## Co3NiSi8 in Pmmm, orthorhombic, neutral V_Co defect (site 1 of 2), simulation box of 24 atoms
PBEsol results
average outward breathing displacement of the defect's nearest neighbours: -0.069 Å
maximum host-atom displacement: 0.110 Å

## MoSi3C4 (11-20) surface in P3m1, trigonal, 6.2 Å thin film
PBE results
avg. NN distance rNN: 1.837 Å
slab thickness d between the centres of the outermost atoms: 4.984 Å
shortest interatomic contact: 1.763 Å

## AlOCl in Pmmn, P substituting for O, 1 in 8
PBE+D3(BJ) results
net spin magnetic moment per cell: 0.999 μB
highest spin moment of any atom: 0.294 μB

## IrCo2Ga3 in P4/mmm, (110) surface, 8.3 Å film
PBEsol results
surface energy σ: 1.61 J/m^2

## MnFeNi2 in I-4m2, tetragonal
PBE results
total magnetic moment per atom: 1.84 Bohr magnetons per atom

## MgCdZn2S4 in P3m1, trigonal, Hg_Cd defect, 1 of 4 replaced
PBE0@PBE results
calculated largest energy gap near the Fermi level: 3.225 eV
calculated highest occupied to lowest unoccupied eigenvalue gap: 3.225 eV

## Ta2NbW5C2N6 in I4mm, tetragonal
PET-OMAD-S (machine-learned potential) results
remark: doubtful: it relaxed to a cell whose proportions differ from the given one's by over 8%
B0: 318 GPa

## 3R-NbSe2 in R3m, rhombohedral
PBE results
near-Fermi-level density of states (DOS, window half-width ≈ 0.2 eV): 0.864 states/eV per atom
average electron speed at the Fermi level: 2.632 10⁵ m/s

## chalcopyrite CuGaSe2 (110) surface in I-42d, tetragonal, 4.0 Å thin film
PET-MAD-S 1.6+D3(BJ) (machine-learned potential) results
surface energy σ: 0.51 J/m^2

## WMoRu6 in P-6m2
PBEsol results
near-Fermi-level density of states (DOS, window half-width ≈ 0.4 eV): 0.967 states/eV per atom

## WMo2C3 (010) surface in Cm, monoclinic, 5.8 Å thin film
PBEsol results
surface energy σ: 3.88 J/m^2

## YSc2N3 (010) surface in C2/m, monoclinic, 14.8 Å thin film
r2SCAN results
conduction band minimum below the vacuum level: 2.42 eV

## α-Gd (0001) surface, 5.8 Å thin film
r2SCAN results
highest spin moment of any atom: 7.193 μB

## Bi2O2Se in I4/mmm, Sn substituting for Bi, 1 in 10
PBE results
remark: doubtful: the moment doesn't fit the electron count, so bands are partly filled on this k-mesh
net spin magnetic moment per cell: 0.777 μB
highest spin moment of any atom: 0.166 μB

## Pb2SnSeTe2 in Imm2, orthorhombic
PBEsol results
remark: without LO-TO splitting
highest Γ-point phonon frequency: 116 1/cm

## L10 FePt in P4/mmm, tetragonal, Au_Pt defect, 25% Au-doped, under +1.6% (001) epitaxial strain
r2SCAN results
near-Fermi-level density of states (DOS, window half-width ≈ 0.4 eV): 0.612 states/eV per atom
electron spin polarization in an energy window around EF: -62.05 %
net spin magnetic moment per cell: 14.02 μB
highest spin moment of any atom: 3.257 μB

## 211 MAX phase V2AlC, Zn_Al defect, 1 of 8 replaced
r2SCAN results
energy of substitution: 0.64 eV

## Al4Ga2As3I3 in Cm, monoclinic
rVV10 results
formation energy from the elements: -0.29 eV per atom

## Cu2O (111) surface in Pn-3m, cubic, 7.5 Å thin film
HSE03 results
E_vac − E_VBM: 5.65 eV
observed: ionisation energy 5.78 eV ((111) face, 90 K, 6 eV laser photoemission)

## GaTe, Bi_Te defect in a sheet, 1 of 18 replaced
PBE results
cell parameter a: 4.160 Å
thickness t measured between outermost atomic centres: 5.241 Å
average of the 3 shortest interatomic distances from the doping site: 2.714 Å
per-atom area change ΔA/A0: 1.460 %

## Ga3Al2Sb5, slab model of the (11-20) surface, roughly 9 Å in thickness, a {110} face of the cubic parent, outermost antimony substituted with arsenic
PW91 results
conduction band minimum below the vacuum level: 4.00 eV

## In4GaAs5 in Cm, monoclinic, neutral V_In defect (site 3 of 4), simulation box of 30 atoms
WC results
net spin magnetic moment per cell: 1.096 μB
highest spin moment of any atom: 0.213 μB

## 2H-WTe2 in P6_3/mmc, hexagonal, 2D slab, number of layers: 2
rev-vdW-DF2 results
conduction band minimum below the vacuum level: 3.84 eV

## Li4C2PN3 in Amm2
PBEsol results
average volume per atom: 14.4 Å^3/atom